Simulation summary

Formula; Space group; System; expt.; Method; Remark; Result
MgMo4Al; C2/m; -2.4% biaxial strain in the (001) plane; -; GGA-PBEsol; -; "electronic DOS in a window of about ±0.2 eV centered on the Fermi energy 0.778 states/eV per atom; E_strained − E_unstrained 14.91 meV per atom; average in-plane stress (tensile positive) -6.163 GPa"
CoPd2NiGe4; No. 6; -0.5% biaxial strain parallel to (001); -; GGA-PBE; -; cell volume per atom 15 Å³/atom
Sn7Ge3C2; No. 156; -; -; PBE+SOC; -; electronic DOS in a window of about ±0.4 eV centered on the Fermi energy 0.289 states/eV per atom
PbTi2SnSe6; No. 123; -; -; GGA-PBE; doubtful; electronic DOS in a window of about ±0.2 eV centered on the Fermi energy 0.436 states/eV per atom
Pd2TeSe3; No. 4; [001] axis strained uniaxially by -0.5%; -; GGA-PBEsol; -; cell volume per atom 20 Å³/atom
beta-cesium chloride; -; [110] axis strained uniaxially by +1%; -; revPBE+D3; -; "E_strained − E_unstrained 0.235 meV per atom; σ (uniaxial, tension positive) 0.166 GPa"
InGa2Al2Sb5; No. 160; -; -; GGA-PBEsol; -; "crystallographic density Dx 5.067 g/cm^3; mean nearest-neighbour distance 2.671 angstrom; length of lattice vector a 4.395 angstrom; c lattice constant 53.89 angstrom; average Sb-site bond length (4 nearest neighbors) 2.693 angstrom"
InB2P3; No. 42; -; -; r2SCAN+rVV10; -; electronic DOS in a window of about ±0.2 eV centered on the Fermi energy 0.068 states/eV per atom
CdZnO2; No. 156; -; -; GGA-PBE; doubtful: the gap is so narrow that the bands may be crossed or inverted; calculated VBM–CBM gap 0.0 eV
SnAl2; No. 180; -; -; GGA-PBEsol; -; "crystallographic density Dx 4.760 g/cm^3; mean nearest-neighbour distance 2.942 angstrom; length of lattice vector a 5.163 angstrom; c lattice constant 7.827 angstrom; average Sn-site bond length (10 nearest neighbors) 2.993 angstrom"
La2YAl3O9; No. 65; -; -; SevenNet-l3i5 (machine-learned potential); -; cell volume per atom 11 Å³/atom
tetragonal STO; No. 140; +0.75% biaxial strain parallel to (001); -; GGA-PBEsol; -; "E_strained − E_unstrained 1.191 meV per atom; average in-plane stress (tensile positive) 2.434 GPa"
MgCdZn2O4; Cm; -; -; GGA-PBEsol; -; "length of lattice vector a 12.21 angstrom; b 3.319 angstrom; c lattice constant 5.768 angstrom; crystallographic density Dx 5.338 g/cm^3; mean nearest-neighbour distance 1.999 angstrom; β (conventional cell) 118.0 °"
AlN; F-43m; +1% biaxial strain in the (111) plane; AlN (F-43m): smallest direct gap = 5.93 eV (film, spectroscopic ellipsometry); HSE06; -; calculated lowest direct band-gap energy E_dir 5.484 eV
Al2PAs; No. 25; -; -; GGA-PBEsol; -; calculated VBM–CBM gap 1.3 eV
EuLa4Zn2Bi; No. 140; -; -; PBE+U; -; ΔEf -0.4 eV per atom
Ga2Al3P5; No. 119; at 6 GPa; -; r²SCAN; doubtful; effective mass of electrons 0.34 mₑ
tin(II) telluride; No. 194; optimized from the NiAs prototype; SnTe (cubic, Fm-3m): bulk modulus = 44.7 GPa (single crystal, 150 K, from single-crystal elastic constants); GGA-PBEsol; -; bulk elastic modulus 43 GPa
VCr2O3F3; No. 31; -; -; r²SCAN; -; total magnetic moment per atom 0.9 μB/atom
SrFeO2; No. 123; -; -; PW91; -; calculated VBM–CBM gap 0.0 eV
InGa4Sb5; I-4; -; -; GGA-PBEsol; -; lowest zone-center optical phonon frequency (negative if imaginary) 59.69 cm-1
Ti8Mo4CN3; No. 164; -; -; GGA-PBEsol; -; lowest zone-center optical phonon frequency (negative if imaginary) -76.85 cm-1
Si2GeO6; C2; +1.6% biaxial strain in the (001) plane; -; r²SCAN; -; calculated VBM–CBM gap 5.4 eV
Rb2MnO2; No. 60; -; -; PBE+U; -; "length of lattice vector a 10.99 angstrom; b 6.529 angstrom; c lattice constant 5.760 angstrom"